Simulation summary

beta-MgMoO4 / optB88-vdW / lattice constant a: 10.339 Å / lattice constant b: 9.331 Å / lattice constant c: 7.071 Å / cell angle β: 106.97 degrees
α-Bi2Se3 / DFT-LDA / lattice constant a: 4.103 Å / lattice constant c: 27.970 Å; vs lab value: a = 4.143, c = 28.676 Å (tetradymite, 298 K)
TlAsSe2 [P2_1/c, #14] / r2SCAN meta-GGA / lattice constant a: 6.363 Å / lattice constant b: 24.209 Å / lattice constant c: 12.725 Å / cell angle β: 108.54 degrees
Sc2Al [P6_3/mmc, #194] / vdW-DF3-opt2 / lattice constant a: 4.863 Å / lattice constant c: 6.096 Å; vs lab value: a = 4.888, c = 6.166 Å (Ni2In type, powder, X-ray diffraction)
SbSBr [Pnma] / MS2 / lattice constant a: 8.388 Å / lattice constant b: 3.950 Å / lattice constant c: 10.214 Å; vs lab value: a = 8.178, b = 3.934, c = 9.7 Å (diffraction, on the paper's own axes)
zinc-blende CdS / r2SCAN0 / lattice constant a: 5.859 Å; vs lab value: a = 5.818 Å
B2 NiAl / r2SCAN meta-GGA / lattice constant a: 2.863 Å; vs lab value: a = 2.89 Å (β, CsCl type, 298 K)
K4Si23 [Pm-3n] / HSE06 hybrid DFT / lattice constant a: 10.282 Å; vs lab value: a = 10.275 Å (clathrate I)
H4B2O4 [P2_1/c, #14] / DFT (PBE) (remark: it relaxed far from the starting structure) / lattice constant a: 9.119 Å / lattice constant b: 7.673 Å / lattice constant c: 8.398 Å / cell angle β: 128.22 degrees
PbCu2O2 [C2/c, #15] / rev-vdW-DF2 / lattice constant a: 8.170 Å / lattice constant b: 8.351 Å / lattice constant c: 6.077 Å / cell angle β: 132.66 degrees; vs lab value: a = 8.223, b = 8.289, c = 6.015 Å (diffraction, on the paper's own axes)
RbBa2P5O15 [Pc, #7] / revPBE+D3 / lattice constant a: 8.756 Å / lattice constant b: 7.340 Å / lattice constant c: 14.004 Å / cell angle β: 128.41 degrees
TiFe [Pm-3m, #221] / revTPSS / lattice constant a: 2.923 Å; vs lab value: a = 2.978 Å (295 K, powder X-ray diffraction)
filled skutterudite CeOs4P12 / LAK / lattice constant a: 8.123 Å; vs lab value: a = 8.063 Å (X-ray diffraction)
spinel HgCr2Se4 / RPBE / lattice constant a: 11.025 Å; vs lab value: a = 10.743 Å (spinel)
cubic Mg2Ge / r2SCAN+D3 / lattice constant a: 6.326 Å; vs lab value: a = 6.392 Å (fluorite type (C1))
monticellite (CaMgSiO4) [Pnma, #62] / rev-vdW-DF2 / lattice constant a: 11.100 Å / lattice constant b: 6.381 Å / lattice constant c: 4.843 Å; vs lab value: a = 11.11, b = 6.389, c = 4.828 Å (diffraction, on the paper's own axes)